DFT results

Calculations on Ga3 N2 Sb1 (space group P3m1, trigonal) with PBE+SOC (remark: doubtful: it includes the strain energy of another functional's geometry) yield a formation energy from the elements of -0.27 eV/atom.
Calculations on C3 Ge1 Si4 (space group Amm2, orthorhombic) (+1% uniaxial strain along [001]) with DFT-r2SCAN yield a V/N of 12.7 A^3/atom.
Calculations on Cd2SSe (space group P63mc) with Stillinger-Weber (force field) yield a V/N of 26.2 A^3/atom.
With DFT-r2SCAN, we obtain for a sheet of VOBr (+1.5% biaxial strain in its plane) a maximum local spin moment of 1.887 Bohr magnetons.
Calculations on Ga1 In3 S1 Se3 (space group P3m1, trigonal) with PBE+D3(BJ) yield a m_h* (harmonic average over directions) of 0.168 m_e.
Experimentally, unstrained Zn3As2 (Pn-3m) has a volume of 19.61 Å³/atom (diffraction). Calculations on Zn3As2 (space group Ia-3) (-1% biaxial strain in the (001) plane) with DFT-PBE yield a V/N of 21.0 A^3/atom.
Calculations on Ta5Ge3 (space group I4/mcm) (+0.5% biaxial strain in the (001) plane) with DFT-r2SCAN yield a V/N of 16.6 A^3/atom.
With GFN1-xTB (tight binding), we obtain for Al1 Ga4 P5 (space group Imm2, orthorhombic) (-1.5% biaxial strain in the (010) plane) a V/N of 21.8 A^3/atom.
With MACE-MPA-0 (machine-learned potential), we obtain for Pd3 Pt1 Si4 (space group Amm2, orthorhombic) a V/N of 14.2 A^3/atom.
With PET-OMat-S+D3(BJ) (machine-learned potential), we obtain for SbB6N7 (space group Fmm2) a lowest optical phonon frequency at Γ (imaginary shown as negative) of -326.1 cm⁻¹.
Calculations on tetragonal yttrium oxide chloride (+1.12% shear strain between [001] and [100]) with DFT (LDA) yield a static dielectric constant of 15.1.
With rigid-ion Morse (force field), we obtain for O6 Sn1 Sr2 Ti1 (space group Fm-3m, cubic) a V/N of 12.7 A^3/atom.
With PET-OMAD-S (machine-learned potential), we obtain for Ga2 Li2 Na1 (space group I4/mmm, tetragonal) a formation energy from the elements of -0.04 eV/atom.
With PET-OMat-S (machine-learned potential), we obtain for Ge1 Sn1 (space group C2/m, monoclinic) (+4.5% biaxial strain in the (010) plane) a lowest optical phonon frequency at Γ (imaginary shown as negative) of 49.23 cm⁻¹.
Experiment gives Au (Fm-3m) a C44 of 42 GPa (fcc), a Poisson's ratio of 0.42, a longitudinal speed of sound of 3240 m/s (293 K, hard drawn), a transverse speed of sound of 1.2 km/s (approximate) and a Debye temperature of 165 K (fcc, 0 K, calorimetric). Calculations on gold (Au) (space group Fm-3m, cubic) with DFT-r2SCAN yield an elastic tensor component C44 of 29.86 GPa, a Voigt-Reuss-Hill Poisson ratio ν_VRH of 0.436, a polycrystalline P-wave velocity of 3.151 km s⁻¹, a polycrystalline transverse sound velocity of 1.064 km s⁻¹ and a Debye temperature (elastic) of 138.0 K.
With RPBE, we obtain for C2 Nb1 Si1 (space group P63mc, hexagonal) a N(E) within ~0.2 eV of E_F of 0.423 states/eV per atom.
In the lab, unstrained LaCrGe3 (P63/mmc) shows a volume of 19.20 Å³/atom (295 K, diffraction). Calculations on LaCrGe3 (space group P63/mmc) (-3% uniaxial strain along [11-20]) with DFT-PBE yield a V/N of 18.9 A^3/atom.
Calculations on Al5 Cu2 Ni1 Rh2 (space group C2/m, monoclinic) (+1.6% uniaxial strain along [010], other dimensions held) with DFT-PBEsol yield a ⟨d_NN⟩ of 2.467 angstrom, a shortest Rh–neighbor distance in the first coordination shell of 2.533 angstrom and a longest Rh bond length in the first coordination shell of 3.014 angstrom.
With rigid-ion Morse (force field), we obtain for Ba1 Ca1 O6 Ti2 (space group Fm-3m, cubic) (+2.4% biaxial strain in the (001) plane) a V/N of 12.5 A^3/atom.
With DFT-PBE, we obtain for HfZr3N4 (space group P4/mmm) (+1.2% biaxial strain in the (001) plane) (remark: doubtful) an E_strain of 5.590 meV/atom.
Calculations on La2ZnPbSi2 (space group Imm2) with DFT-PBEsol yield a calculated bandgap of 0.00 eV.
With DFT-PBE, we obtain for β-cristobalite SiO2 (space group I-42d) (+1% biaxial strain in the (001) plane) an E_strain of 0.138 meV/atom and an avg. in-plane stress (+ = tension) of 0.419 GPa.
With DFT-r2SCAN, we obtain for Pt1 Sn4 Te10 (space group P-3m1, trigonal) (at 8 GPa) a calculated bandgap of 0.00 eV.
With SCAN, we obtain for Ge1 Pt4 Si3 (space group R3, rhombohedral) (on the lattice of Ni4GeSi3) a N(E) within ~0.2 eV of E_F of 0.233 states/eV per atom.